{"formula": "rhombohedral ordered Zr0.5Hf0.5N", "sg": "R-3m", "case": "lattice parameters set to ZrTiN2 values", "xc": "PET-OMAD-S (machine-learned potential)", "C44 [GPa]": 282.1, "isotropic Poisson ratio (VRH)": 0.288, "polycrystalline longitudinal sound velocity [km s⁻¹]": 7.359, "isotropic aggregate V_S [km s⁻¹]": 4.013, "θ_D from elastic constants [K]": 607.8}
{"formula": "tetragonal B3 N2 P1", "sg": "I-4m2", "xc": "DFT (PBE)", "average volume per atom [Å3/atom]": 7.7}
{"formula": "trigonal Ag1 Cu1 Sn2", "sg": "P-3m1", "xc": "DFT (PBEsol)", "remark": "without LO-TO splitting", "highest optical phonon frequency at Γ [cm-1]": 203}
{"formula": "rock-salt strontium monoxide", "sg": "Fm-3m", "case": "-1% isotropic strain within the (111) plane", "observed": "unstrained SrO (Fm-3m): volume 17.18 Å³/atom (diffraction)", "xc": "PET-MAD-S 1.6+D3(BJ) (machine-learned potential)", "average volume per atom [Å3/atom]": 16.8}
{"formula": "hexagonal C1 In1 Ti2", "sg": "P63/mmc", "case": "+1% isotropic strain within the (0001) plane", "xc": "DFT (PBEsol)", "out-of-plane strain ε_⊥ for the (0001) orientation [%]": -0.448}
{"formula": "anti-CdCl2-type dicesium oxide", "sg": "R-3m", "xc": "DFT (PBEsol)", "m_e* [m_e]": 0.35}
{"formula": "β-zirconium", "xc": "DFT (PBEsol)", "D(E) averaged from about 0.2 eV below to about 0.2 eV above E_F [states/eV per atom]": 1.650, "⟨v_F⟩ [10⁵ m/s]": 4.222, "direction-averaged Drude plasma frequency [eV]": 6.647, "bulk resistivity × MFP, directional mean [10⁻¹⁶ Ω m²]": 5.569, "structural energy difference ΔE relative to the hcp phase [meV per atom]": 63.55}
{"formula": "zinc telluride", "case": "pressurized to 4 GPa", "observed": "ZnTe (cubic, F-43m) at ambient pressure: band gap 2.26 eV (300 K)", "xc": "GW (G0W0 from PBE)", "computed E_g^dir [eV]": 2.647}
{"formula": "cubic ordered Ba0.25Sr0.75O", "sg": "Pm-3m", "xc": "DFT (PBEsol)", "modulus of rigidity (Hill average) [GPa]": 51.96, "isotropic Young's modulus in the Voigt–Reuss–Hill (VRH) scheme [GPa]": 130.4, "isotropic Poisson ratio (VRH)": 0.255, "polycrystalline longitudinal sound velocity [km s⁻¹]": 5.423, "isotropic aggregate V_S [km s⁻¹]": 3.112, "θ_D from elastic constants [K]": 393.0}
{"formula": "tetragonal ordered Hf0.5Ti0.5C", "sg": "P4/mmm", "xc": "DFT (PBEsol)", "D(E) averaged from about 0.2 eV below to about 0.2 eV above E_F [states/eV per atom]": 0.151, "⟨v_F⟩ [10⁵ m/s]": 5.176, "modulus of rigidity (Hill average) [GPa]": 185.8, "isotropic Young's modulus in the Voigt–Reuss–Hill (VRH) scheme [GPa]": 447.3, "C11 [GPa]": 494.5, "C12 [GPa]": 151.6}
{"formula": "cubic ordered Sn0.625Si0.375", "sg": "P-43m", "xc": "GFN1-xTB (tight binding)", "highest zone-center phonon frequency of the computed cell [cm-1]": 355.7, "mixing energy relative to Sn and Si in the Fd-3m structure [meV per atom]": 147.9}
{"formula": "rhombohedral Al3 S2", "sg": "R32", "xc": "DFT (PBEsol)", "minimum optical phonon frequency ω_min at the Γ point (imaginary modes negative) [cm-1]": 96.52}